According to DFT (PBEsol), ScIn3N4 (Pm-3m) has a unit-cell parameter a of 4.605 Å.
At the DFT (PBEsol) level, ordered Zn0.5Cd0.5Te (Fdd2, #43) shows a unit-cell parameter a of 8.907 Å, a b-axis length of 8.908 Å, a unit-cell parameter c of 12.46 Å, a mass density of 5.817 g/cc, an average nearest-neighbour interatomic distance of 2.676 Å and a mean bond length at the Zn site for 4-fold coordination of 2.633 Å.
According to DFT (PBEsol), Na2MnCl4 (Pbam, #55) has a unit-cell parameter a of 6.885 Å, a b-axis length of 11.75 Å and a unit-cell parameter c of 3.806 Å. In the lab, it shows a = 6.93, b = 11.86, c = 3.86 Å (diffraction, on the paper's own axes).
According to r²SCAN+D3(BJ), ordered MoS0.25Se1.75 (P3m1, #156) has a unit-cell parameter a of 3.285 Å and a unit-cell parameter c of 25.83 Å.
At the DFT (PBE) level, the point defect Ge_Ga in ordered Ga0.5Al0.5Sb (R3m, #160) (1 in 7) shows a unit-cell parameter a of 4.415 Å, a unit-cell parameter c of 21.62 Å, a mean distance between the dopant and its 4 nearest neighbours of 2.752 Å and a change in cell volume per atom of 0.919 %.
At the DFT (PBEsol) level, a thin (111)-oriented layer of PtFe3 (about 8 Å thick) shows a unit-cell parameter a of 5.194 Å, an average nearest-neighbour interatomic distance of 2.568 Å and a thickness between the outermost atoms of 6.362 Å.
At the DFT (r2SCAN) level, ScAuGe (P63mc, #186) shows a unit-cell parameter a of 4.325 Å and a unit-cell parameter c of 6.916 Å. When ScAuGe (P63mc) is measured, a = 4.308 Å (Guinier powder X-ray diffraction).
At the rVV10 level, SnPb3O4 (I4mm, #107) shows a unit-cell parameter a of 5.693 Å, a unit-cell parameter c of 9.999 Å, a mass density of 8.243 g/cc, an average nearest-neighbour interatomic distance of 2.288 Å and a mean layer spacing of 4.999 Å.
At the DFT-LDA level, Sn2Pb3Se4Te (I4mm, #107) shows a unit-cell parameter a of 4.288 Å and a unit-cell parameter c of 30.23 Å.
At the PBE+D3(BJ) level, S substituting for Se (next to 1 In and 2 Sb) in InSb3Se2Te4 (P1) (1 in 6) shows a unit-cell parameter a of 4.191 Å, a b-axis length of 7.190 Å, a unit-cell parameter c of 10.10 Å, a mean distance between the dopant and its 3 nearest neighbours of 2.665 Å and a change in cell volume per atom of -0.433 %.
According to DFT (r2SCAN), chalcopyrite AgInSe2 (I-42d) has a unit-cell parameter a of 6.151 Å and a unit-cell parameter c of 11.88 Å. Measurements on it find a = 6.09, c = 11.67 Å (chalcopyrite).
According to DFT (PBEsol), the point defect O_N (next to 6 W) in Ta2W2CN3 (P3m1, #156) (1 in 12) has a unit-cell parameter a of 2.906 Å, a unit-cell parameter c of 11.49 Å, a mean distance between the dopant and its 6 nearest neighbours of 2.250 Å and a change in cell volume per atom of 0.669 %.
According to DFT (PBE), the point defect Ti_Nb (site 2 of 4) in ordered Ta0.25Nb0.75Sb (Cm, #8) (1 in 12) has a unit-cell parameter a of 7.488 Å, a b-axis length of 7.460 Å, a unit-cell parameter c of 12.84 Å, a mean distance between the dopant and its 6 nearest neighbours of 2.795 Å and a change in cell volume per atom of -0.125 %.
According to DFT (r2SCAN), Cu substituting for Ag in Ag (Fm-3m) (1 in 27) has a unit-cell parameter a of 4.091 Å, a mean distance between the dopant and its 12 nearest neighbours of 2.857 Å and a change in cell volume per atom of -1.124 %.
According to PBE+D3(BJ), WNbO4 (P-6m2) has a unit-cell parameter a of 2.891 Å and a unit-cell parameter c of 9.863 Å.
At the DFT (PBEsol) level, Mn2GaB (Pmn21) shows a unit-cell parameter a of 2.851 Å, a b-axis length of 6.470 Å, a unit-cell parameter c of 4.778 Å, a mass density of 7.174 g/cc, an average nearest-neighbour interatomic distance of 2.113 Å and a shortest interatomic contact of 2.021 Å.